Computed values

## NBrCl (space group P-1), +0.8% biaxial strain in the (100) plane
rVV10 results
remark: without LO-TO splitting
top zone-centre optical mode: 2303 cm^-1

## tetragonal Sc<sub>7</sub>AlN<sub>8</sub> (space group No. 139)
DFT (PBEsol) results
remark: without LO-TO splitting
top zone-centre optical mode: 657 cm^-1

## L12 Pt<sub>3</sub>Pb
hybrid DFT (HSE06) results
remark: without LO-TO splitting
top zone-centre optical mode: 156 cm^-1

## CsRbTe2 (space group Pmc21), +2% biaxial strain in the (001) plane
DFT (PBEsol) results
remark: without LO-TO splitting
top zone-centre optical mode: 150 cm^-1

## tetragonal Rb<sub>2</sub>NaNbO<sub>4</sub> (space group No. 121)
hybrid DFT (HSE06) results
remark: without LO-TO splitting
top zone-centre optical mode: 826 cm^-1

## rhombohedral Na<sub>3</sub>HgF<sub>6</sub> (space group No. 146)
BLYP results
remark: without LO-TO splitting
top zone-centre optical mode: 378 cm^-1

## tetragonal CaCdMgSi<sub>2</sub> (space group No. 119)
DFT (r2SCAN) results
remark: without LO-TO splitting
top zone-centre optical mode: 427 cm^-1

## LuPt2Si2 (space group I4/mmm), on the lattice of LuCr2Si2
DFT (PBEsol) results
remark: without LO-TO splitting
top zone-centre optical mode: 577 cm^-1

## Sr2AlNbO6 (space group Fm-3m), +1.6% uniaxial strain along [110]
r²SCAN+D3(BJ)-ATM results
remark: without LO-TO splitting
top zone-centre optical mode: 847 cm^-1

## Y2ScInN4 (space group P4/mmm), -1.5% biaxial strain in the (001) plane
BEEF-vdW results
remark: without LO-TO splitting
top zone-centre optical mode: 475 cm^-1

## HP3-silicon disulfide, +3.38% shear deformation between [110] and [001]
DFT (PBEsol) results
remark: without LO-TO splitting
top zone-centre optical mode: 541 cm^-1
measured: unstrained SiS2 (bulk chain structure of edge-sharing tetrahedra, Ibam): highest zone-centre phonon 630 cm⁻¹ (Raman)

## WMo2S2Se4 (space group Cm), -1.2% uniaxial strain along [010]
r²SCAN+D3(BJ) results
remark: without LO-TO splitting
top zone-centre optical mode: 417 cm^-1

## trigonal TiMnTe<sub>4</sub> (space group No. 164), 1 GPa
r²SCAN+rVV10 results
remark: without LO-TO splitting
top zone-centre optical mode: 278 cm^-1

## trigonal TiMo<sub>3</sub>C<sub>2</sub>P<sub>2</sub> (space group No. 156)
MACE-MPA-0 (machine-learned potential) results
remark: without LO-TO splitting
top zone-centre optical mode: 469 cm^-1

## tetragonal Sc<sub>2</sub>NbZn (space group No. 123), -3.6% biaxial strain parallel to (100)
DFT (PBEsol) results
remark: without LO-TO splitting
top zone-centre optical mode: 248 cm^-1

## tetragonal HfZrPb (space group No. 129), in the HfZrSn lattice
MACE-MPA-0 (machine-learned potential) results
remark: without LO-TO splitting
top zone-centre optical mode: 172 cm^-1

## cubic Zr<sub>3</sub>TiO<sub>8</sub> (space group No. 215)
DFT (PBEsol) results
remark: without LO-TO splitting
top zone-centre optical mode: 725 cm^-1

## rhombohedral Pb<sub>7</sub>Se<sub>5</sub>Te<sub>2</sub> (space group No. 166)
DFT (PBEsol) results
remark: without LO-TO splitting
top zone-centre optical mode: 143 cm^-1

## SnSi3 (space group R-3m), on the lattice of GeSi3
DFT (PBEsol) results
remark: without LO-TO splitting
top zone-centre optical mode: 536 cm^-1

## Ba2IrNiO6 (space group Fm-3m)
hybrid DFT (HSE06) results
remark: without LO-TO splitting
top zone-centre optical mode: 761 cm^-1

## Ga2Al2N3As (space group P3m1), +2% biaxial strain in the (0001) plane
DFT (PBEsol) results
remark: without LO-TO splitting
top zone-centre optical mode: 674 cm^-1

## cubic Li<sub>4</sub>Cl<sub>3</sub>Br (space group No. 221)
DFT (PBEsol) results
remark: without LO-TO splitting
top zone-centre optical mode: 303 cm^-1

## K3RbIn2Sb2 (space group Pm), on the lattice of K3RbAg2Sb2
DFT (r2SCAN) results
remark: without LO-TO splitting
top zone-centre optical mode: 161 cm^-1

## CdHgIn2F10 (space group P-1), on the lattice of ZnHgIn2F10
DFT (r2SCAN) results
remark: without LO-TO splitting
top zone-centre optical mode: 573 cm^-1